Calculated properties

YAgSe2 (space group P-3m1) | DFT-LDA | volume 22 A^3/atom
cubic BN | SevenNet-l3i5 (machine-learned potential) | volume 6 A^3/atom [experiment: volume 5.91 Å³/atom (diffraction)]
AgAu2Cu9 (space group P-3m1) | DFT (PBEsol) | volume 13 A^3/atom
TiMo4 (space group R-3m) | r2SCAN meta-GGA | volume 16 A^3/atom
CrGe2 (space group Fmmm) | optB88-vdW | volume 14 A^3/atom
CuIn3P2Se2 (space group P-4m2) | MACE-MPA-0 (machine-learned potential) | volume 26 A^3/atom
Fe5Sn (space group Cmmm) | HSE06 hybrid DFT | volume 14 A^3/atom
KRbSr2Bi2 (space group P4mm) | SG4 | volume 46 A^3/atom
SnPt3S8 (space group C2/m) | rVV10 | volume 20 A^3/atom
Ba3Ga2O6 (space group I4/mmm) | MACE-MPA-0 (machine-learned potential) | volume 16 A^3/atom
NaLaO2 (space group R3m) | PET-MAD-S 1.6 (machine-learned potential) | volume 17 A^3/atom
beta-As2Te3 (space group R-3m), -3% uniaxial strain along [0001] | r2SCAN+D3(BJ) | volume 28 A^3/atom [experiment: unstrained As2Te3 (C2/m): volume 28.25 Å³/atom (diffraction)]